Simulation summary

compound	symmetry	system	experimental value	theory	remark	result
monoclinic InGaAlAs₃	Cm	-	-	SCAN	doubtful: it includes the strain energy of another functional's geometry	formation energy per atom -0.43 eV/atom
monoclinic LiVF₆	C2/m	+2.4% uniaxial strain along [001], other dimensions held	-	DFT (r2SCAN)	without LO-TO splitting	highest-frequency Γ mode without LO–TO splitting 687 cm-1
trigonal MgHg₂ZnTe₄	P3m1	-	-	PET-OMat-S+D3(BJ) (machine-learned potential)	-	elastic tensor component C44 11.09 GPa; Hill-averaged Poisson ratio 0.357; longitudinal sound velocity vl (polycrystalline) 3.003 km s⁻¹; transverse sound velocity vt of the polycrystalline aggregate 1.414 km s⁻¹; Debye temperature (elastic) 147.9 K
rhombohedral K₃Ag₃As₂	R3̄m	-	-	hybrid DFT (HSE06)	doubtful: it includes the strain energy of another functional's geometry	formation energy per atom -0.41 eV/atom
hexagonal Zr₃Cu₄Ge₂	P6̄2m	-	-	hybrid DFT (HSE06)	-	formation energy per atom -0.54 eV/atom
orthorhombic OsB₂	-	at 1.5 GPa	-	DFT-PBEsol	-	electronic density of states near the Fermi level (within about 0.2 eV) 0.205 states/eV per atom; direction-averaged Drude plasma frequency 4.581 eV; directionally averaged resistivity–mean free path product 15.12 10⁻¹⁶ Ω m²
antiperovskite Cr₃PtN	-	-	-	DFT-PBEsol	not the ground state; doubtful	softest optical mode frequency at q = 0 (negative if unstable) -105.7 cm-1
tetragonal NbAg₅	P4/mmm	-	-	hybrid DFT (HSE06)	-	calculated E_gap 0.00 eV
trigonal Hf₂Pt₂Se₇Te	P3m1	at 2 GPa	-	r2SCAN+rVV10	-	unit-cell parameter a 3.756 Å; c 22.36 Å; ρ_calc 8.675 g/cm³; average nearest-neighbor distance 2.602 Å; minimum first-shell distance around Se 2.510 Å; longest Se bond length in the first coordination shell 2.669 Å
tetragonal YVO₄	I4₁/amd	-	band gap 3.8 eV	hybrid DFT (HSE06)	-	calculated Eg^dir 4.451 eV
CuAu-ordered CuInS2	P-4m2	-	CuInS2 (I-42d): bulk modulus 75 GPa	DFT (LDA)	-	bulk modulus B 84 GPa
orthorhombic SiPtO₄	Cmmm	-	-	DFT-PBEsol	-	softest optical mode frequency at q = 0 (negative if unstable) 62.94 cm-1
rhombohedral CdCN₂	R3̄m	-	volume 13.10 Å³/atom (diffraction)	DFT-PBEsol	-	volume per atom 13.1 A^3/atom
tetragonal Zr₄Ta₄Se₃S	I4mm	-	-	HSE06+D3(BJ)	-	calculated E_gap 0.00 eV
K6B2Sb3As	P1	-	-	DFT (r2SCAN)	-	one-third of the trace of the high-frequency dielectric tensor 4.825; n∞ (orientational average) 2.196
monoclinic Au₂HgSiS₃Se	Cm	-	-	DFT-PBEsol	-	formation energy per atom -0.20 eV/atom
tetragonal MgSc₂SnN₄	I4̄2m	-	-	r2SCAN+D3(BJ)	-	electron effective mass 0.35 mₑ
TaTi2MoP4	Pmm2	-	-	PET-OMat-S (machine-learned potential)	-	arithmetic mean of the Voigt and Reuss shear moduli 96.16 GPa; Young's modulus E in the Hill approximation 239.7 GPa; Hill-averaged Poisson ratio 0.246; longitudinal sound velocity vl (polycrystalline) 6.511 km s⁻¹; transverse sound velocity vt of the polycrystalline aggregate 3.777 km s⁻¹; Debye temperature (elastic) 502.8 K
Rb2KNa3F6	C2	-	-	hybrid DFT (HSE06)	-	electron effective mass 0.55 mₑ
orthorhombic ScAlN₂	Pmmn	-	-	r2SCAN+rVV10	doubtful: it includes the strain energy of another functional's geometry	formation energy per atom -1.83 eV/atom
tetragonal RbNaBe₂P₂	P4mm	-	-	optB88-vdW	-	calculated E_gap 0.88 eV
monoclinic YClBr₂	C2/m	+2.25% biaxial strain in the (001) plane, other dimensions held	-	rVV10	-	softest optical mode frequency at q = 0 (negative if unstable) 38.12 cm-1
Li2BaTiO4	I-42m	-	-	hybrid DFT (HSE06)	-	calculated E_gap 6.08 eV
rhombohedral BaPdCuGa	R3m	-	-	DFT-PBEsol	-	basal-plane resistivity scaling figure of merit (ρ0λ) 9.624 10⁻¹⁶ Ω m²; Hill-averaged Poisson ratio 0.334; longitudinal sound velocity vl (polycrystalline) 3.525 km s⁻¹; transverse sound velocity vt of the polycrystalline aggregate 1.759 km s⁻¹; Debye temperature (elastic) 207.9 K
RbHgF	P4/nmm	-	-	PET-MAD-S 1.6 (machine-learned potential)	-	elastic tensor component C44 4.31 GPa; Hill-averaged Poisson ratio 0.332; longitudinal sound velocity vl (polycrystalline) 2.199 km s⁻¹; transverse sound velocity vt of the polycrystalline aggregate 1.102 km s⁻¹; Debye temperature (elastic) 123.7 K
RuWO5	I4mm	-	-	OFR2	-	magnetic moment per atom 0.15 μB/atom
trigonal Ta₂TiSi₂C₅	P3m1	-	-	DFT (r2SCAN)	-	volume per atom 12.4 A^3/atom
orthorhombic AgTaSe₃	Cmcm	-	-	DFT (r2SCAN)	-	formation energy per atom -0.61 eV/atom
triclinic In₂AsPSe₈	P1	-	-	r2SCAN+D3(BJ)	-	softest optical mode frequency at q = 0 (negative if unstable) 39.98 cm-1
monoclinic CdHg₂TeSSe	P2₁	-	-	HSE12	-	calculated E_gap 0.99 eV
tetragonal Ti₃TaIn₂	P4/mmm	at 2.5 GPa	-	DFT-PBEsol	without LO-TO splitting	highest-frequency Γ mode without LO–TO splitting 256 cm-1
SbAsO4	I41md	-	-	DFT-PBEsol	-	softest optical mode frequency at q = 0 (negative if unstable) -101.8 cm-1